Calculated properties

1. Rb₂SrO₂ in P-3m1: DFT-r2SCAN bulk modulus 11 GPa
2. HgZn3S3Te in R3m, -0.8% uniaxial strain along [1-100]: DFT-r2SCAN atomic volume 22.9 Å³ per atom
3. CsTlO₂ in R-3m, (0001) in-plane biaxial strain of -0.75%: r2SCAN+D3(BJ)-ATM static dielectric constant 15.5
4. CrCo₅ in P-62m: DFT-PBEsol (remark: doubtful) density ρ 9.374 g/cm^3, mean distance to the closest neighbouring atom 2.414 angstrom, cell parameter a 4.258 angstrom, unit-cell edge length c 3.911 angstrom, Co-site bond length averaged over the 12 nearest neighbours 2.436 angstrom
5. CoNi₃Pd₂ in P3m1: HSEsol calculated band gap 0.00 eV
6. La₂InGa in Fm-3m: SevenNet-0 (machine-learned potential) atomic volume 29.1 Å³ per atom
7. Ru3PtAl4 in Pmmm: DFT-PBEsol θ_D from the mean sound velocity 487.3 K
8. ZnSe in P3m1, (0001) in-plane biaxial strain of +2%: PET-OMAD-S (machine-learned potential) total energy per atom referenced to zero strain 6.914 meV/atom, mean in-plane stress (negative in compression) 2.399 GPa
9. Ga₅P₃Sb₂ in R3m, (11-20) in-plane biaxial strain of +1%: DFT-PBEsol atomic volume 23.6 Å³ per atom
10. Ba4SbP in P4/mmm: r2SCAN+SOC DOS near E_F (about ±0.2 eV) 0.551 states/eV per atom
11. CoV₂O₆ in C2/m: optB86b-vdW (remark: doubtful: it includes the strain energy of another functional's geometry) enthalpy of formation -2.12 eV atom⁻¹
12. Mg₅ZnTe₃Se₃ in R3: DFT-PBEsol static dielectric constant 8.3
13. Cs₄Cu₄Te₃Se in Cm, -4.5% axial strain in the [100] direction: evGW@r2SCAN calculated band gap 2.42 eV
14. KAlSe₂ in C2: DSH calculated band gap 4.95 eV
15. zinc-blende SiGe, uniaxially strained by +3.6% along [001], zero transverse strain: DFT-r2SCAN total energy per atom referenced to zero strain 12.49 meV/atom, σ_uniaxial (tensile > 0) 5.139 GPa
16. Zr₅GeTa₂C₂ in I4/mmm: r2SCAN+SOC enthalpy of formation -0.06 eV atom⁻¹
17. Ca₆GeO₈ in Fm-3m: SevenNet-0+D3(BJ) (machine-learned potential) Hill-averaged shear modulus G_H 63.36 GPa, Hill Young's modulus E_H 158.6 GPa, single-crystal elastic constant C11 196.4 GPa, single-crystal elastic constant C12 61.32 GPa, single-crystal elastic constant C44 60.70 GPa, ν (Hill average) 0.252
18. MoW₃Se₁₂ in R-3: GAM enthalpy of formation 0.27 eV atom⁻¹
19. CsRbLi₂Zn₂S₄ in C2: PET-OMat-S (machine-learned potential) Hill-averaged shear modulus G_H 10.51 GPa, Hill Young's modulus E_H 28.48 GPa, maximum phonon frequency at Γ (simulation cell) 331.3 cm^-1, ν (Hill average) 0.354, longitudinal wave speed c_L in a polycrystal 3.665 km/s, transverse elastic wave velocity in the polycrystal 1.741 km/s
20. Zn₂Si₂SbAs₃ in C2: DFT (LDA) enthalpy of formation -0.10 eV atom⁻¹
21. ZrRuIrSi2 in I-4m2: LAK atomic volume 15.7 Å³ per atom
22. MgScSi2 in P4/mmm, on the lattice of MgScGe2: DFT (LDA) DOS near E_F (about ±0.2 eV) 0.495 states/eV per atom
23. Mg₂LuNbO₆ in R3: DFT-PBEsol (remark: without LO-TO splitting) highest phonon wavenumber at q = 0 (without LO–TO splitting) 739 cm^-1
24. Hf₂TiS₆ in P-3m1: HSE06+D3(BJ) atomic volume 20.1 Å³ per atom
25. LiAg in R-3m: BEEF-vdW atomic volume 17.1 Å³ per atom; vs experiment: LiAg (Pm-3m): volume 15.90 Å³/atom (diffraction)
26. BaMgTl₃ in I-4m2: DFT-r2SCAN density ρ 8.210 g/cm^3, mean distance to the closest neighbouring atom 3.150 angstrom, cell parameter a 4.905 angstrom, unit-cell edge length c 13.02 angstrom, mean distance between the Tl site and its first-shell neighbors 3.018 angstrom
27. Hf4Nb3 in I4/mmm: DFT-PBEsol DOS near E_F (about ±0.2 eV) 1.667 states/eV per atom, Hill-averaged shear modulus G_H 23.35 GPa, Hill Young's modulus E_H 66.01 GPa, single-crystal elastic constant C11 152.6 GPa, single-crystal elastic constant C12 108.1 GPa, single-crystal elastic constant C13 122.5 GPa
28. PdNiSi in P4/nmm: DFT-PBEsol calculated band gap 0.00 eV
29. Sr₃NF₃ in Pm-3m: optPBE-vdW hole effective mass m_h* harmonically averaged over directions 0.560 m₀, Hill-averaged shear modulus G_H 39.80 GPa, Hill Young's modulus E_H 97.86 GPa, single-crystal elastic constant C11 132.9 GPa, single-crystal elastic constant C12 23.93 GPa
30. Sc₂TeSe₃ in P1, (010) in-plane biaxial strain of -3%: PET-OMat-S (machine-learned potential) (remark: without LO-TO splitting) highest phonon wavenumber at q = 0 (without LO–TO splitting) 281 cm^-1
31. gamma-GaSe in R3m: HSE06+D3 atomic volume 25.1 Å³ per atom; vs experiment: GaSe (P63/mmc): volume 24.13 Å³/atom (diffraction)
32. CaFe2O4-type SrIn₂O₄, (001) in-plane biaxial strain of -1.6%: PET-MAD-S 1.6+D3(BJ) (machine-learned potential) total energy per atom referenced to zero strain 5.570 meV/atom, mean in-plane stress (negative in compression) -4.347 GPa